Computed values

| Crystal | Space group | Case | Functional | Remark | Result | experiment |
|---|---|---|---|---|---|---|
| Ta5NbCd4 | Cmmm | - | PET-MAD-S 1.6 (machine-learned potential) | - | bulk modulus 120 GPa | - |
| ScTi3 | P63/mmc | neutral Ti interstitial, 24-atom cell | vdW-DF3-opt1 | - | density of states within about 0.4 eV of the Fermi level 1.288 states/eV per atom | - |
| Ta3B2As | P63/mmc | - | hybrid DFT (HSE06) | - | density of states within about 0.4 eV of the Fermi level 0.148 states/eV per atom | - |
| Ti2InGa | P4/mmm | (110) surface, 4.1 Å film | DFT-PBEsol | - | surface energy 1.61 J/m2 | - |
| Mn3CuSn2S8 | R3m | neutral Mn-on-Sn antisite (6-fold site), 28-atom cell | PBEsol+DMFT | - | largest lasting moment of a d shell in the paramagnet 2.014 μB; largest instantaneous moment of a d shell 2.568 μB | - |
| Ag7Al | P-1 | neutral B_{i}, 24-atom simulation cell, Ag-rich chemical potentials | rMS-RPBEl | doubtful: it includes the strain energy of another functional's geometry | formation energy 2.06 eV | - |
| Ga5AlAs5Sb | Pm | neutral Al_{Ga} (site 1 of 5), 24-atom host supercell | hybrid DFT (HSE06) | - | computed widest gap near the Fermi level 1.135 eV; computed gap between filled and empty levels 1.135 eV | - |
| Au3Ag3Ga | P63/m | (0001) face, slab thickness = 11.8 Å | hybrid DFT (HSE06) | doubtful: it includes the strain energy of another functional's geometry | surface energy 0.76 J/m2 | - |
| CsNiI3 | P63/mmc | (10-10) face, slab thickness = 6.8 Å | LDA+U+SOC | not the ground state; doubtful: it includes the strain energy of another functional's geometry | surface energy 0.11 J/m2 | - |
| ordered Ge0.5Si0.5O2 | P-421m | (001) face, slab thickness = 16.7 Å | DFT-PBEsol | - | computed smallest direct gap 1.032 eV | - |
| Y4CS3 | I4/mmm | - | PET-OMat-S (machine-learned potential) | without LO-TO splitting | highest zone-center phonon frequency 435 cm-1 | - |
| SnGe7Te4 | Cm | - | DFT (LDA) | doubtful: it includes the strain energy of another functional's geometry | formation energy 0.08 eV/atom | - |
| Sc5Al3 | I4/mmm | (100) surface, 4.3 Å film | PET-OMat-S (machine-learned potential) | - | surface energy 1.04 J/m2 | - |
| CdSe | P42/mnm | (001) face, slab thickness = 8.6 Å | DFT (LDA) | - | ionization energy 5.92 eV | CdSe (P63mc): ionisation energy 6.62 eV (photoemission) |
| Pt3TiTeSe7 | Cm | freestanding sheet, 2 monolayers | rev-vdW-DF2 | doubtful: the gap is so narrow that the bands may be crossed or inverted | computed smallest direct gap 0.394 eV | - |
| NaLaHf2O6 | Imm2 | Zr_{Hf}, 1-in-8 replacement | DFT-PBEsol | - | substitution energy 0.23 eV | - |